Computed values

[PET-MAD-S 1.6+D3(BJ) (machine-learned potential)] tricalcium tungstate (R-3): V/N = 13.7 Å^3/atom [expt.: Ca3WO6 (P21/c): volume 12.91 Å³/atom (diffraction)]
[PBEsol] PdCo3 (Pm-3m): V/N = 11.6 Å^3/atom
[bond-order (force field)] Cd3SeTe2 (Cm), +1% uniaxial strain along [001]: V/N = 31.8 Å^3/atom
[r2SCAN] Sn6SSe3Te2 (C2/m), +2.4% biaxial strain in the (001) plane: V/N = 29.2 Å^3/atom
[MACE-MPA-0 (machine-learned potential)] SrAg2O2 (I41/amd): V/N = 17.6 Å^3/atom
[PBE] Ba2HfPbO6 (P4/mmm), +2% biaxial strain in the (001) plane: V/N = 16.0 Å^3/atom
[PBEsol] Cs3CoBr5 (I4/mcm), spins ferromagnetic: V/N = 37.3 Å^3/atom [expt.: Cs3CoBr5 (I4/mcm): volume 37.39 Å³/atom (diffraction)]
[PBE] GaScSi2O7 (C2): V/N = 11.2 Å^3/atom
[MACE-MPA-0 (machine-learned potential)] TiMo2 (P-3m1): V/N = 15.8 Å^3/atom
[PBE] Cu2LiScF6 (Fm-3m), at 6 GPa: V/N = 11.4 Å^3/atom
[PBE] NbVO5 (Pmn21), -1% uniaxial strain along [010]: V/N = 13.4 Å^3/atom
[PET-OMat-S (machine-learned potential)] TaHfC2 (P-6m2): V/N = 13.9 Å^3/atom
[MACE-MPA-0+D3(BJ) (machine-learned potential)] InGaSSe (P3m1), +3.6% biaxial strain in the (0001) plane: V/N = 27.4 Å^3/atom
[PET-OMAD-S (machine-learned potential)] KAgPdBr4 (Pmmm): V/N = 28.6 Å^3/atom
[SCAN] TiMoRe2 (Fm-3m), -3% biaxial strain in the (110) plane: V/N = 14.3 Å^3/atom
[MACE-MPA-0 (machine-learned potential)] Sn2Si5Ge (P3m1), +0.5% uniaxial strain along [11-20]: V/N = 24.4 Å^3/atom
[RPBE] lonsdaleite germanium, +2% uniaxial strain along [11-20]: V/N = 24.9 Å^3/atom [expt.: unstrained Ge (Fd-3m): volume 22.63 Å³/atom (diffraction)]
[PET-OMat-S (machine-learned potential)] rock-salt titanium nitride, -1% uniaxial strain along [001]: V/N = 9.6 Å^3/atom [expt.: unstrained TiN (Fm-3m): volume 9.51 Å³/atom (diffraction)]
[PBE] YFe3 (R-3m): V/N = 15.1 Å^3/atom
[SevenNet-0 (machine-learned potential)] NiPt6Ga (P4/mmm): V/N = 15.0 Å^3/atom
[PBEsol] hcp Sn (P63/mmc): V/N = 26.0 Å^3/atom [expt.: Sn (I41/amd): volume 27.05 Å³/atom (diffraction)]
[PBEsol] In2GaAl2P5 (R3m), +2.4% uniaxial strain along [1-100]: V/N = 22.5 Å^3/atom
[PBEsol] ZrSnSe4 (Cmmm): V/N = 26.6 Å^3/atom
[MEAM (force field)] MnFe2Ni (P4/mmm), -2% uniaxial strain along [001]: V/N = 11.8 Å^3/atom
[r2SCAN+SOC] Be2Ta (Fd-3m), at 12 GPa: V/N = 10.8 Å^3/atom
[PBEsol] RuRhCo2 (P3m1), -1.5% biaxial strain in the (0001) plane: V/N = 11.9 Å^3/atom
[SevenNet-0 (machine-learned potential)] Ga8P3As2Sb3 (Pm), +1.2% biaxial strain in the (100) plane: V/N = 24.8 Å^3/atom
[LDA] chalcopyrite CuBS2, +1% biaxial strain in the (001) plane: V/N = 13.6 Å^3/atom
[PBE] Nb2CN (Imm2), +3% biaxial strain in the (010) plane: V/N = 11.8 Å^3/atom
[GFN1-xTB (tight binding)] GeSi6C (Pm), +3% biaxial strain in the (010) plane: V/N = 20.1 Å^3/atom
[PET-MAD-S 1.6 (machine-learned potential)] HgZn3Te4 (P3m1), +3% biaxial strain in the (11-20) plane: V/N = 31.3 Å^3/atom
[CHGNet 0.3.0 (machine-learned potential)] Hf2CN (R-3m), +1% uniaxial strain along [0001]: V/N = 12.1 Å^3/atom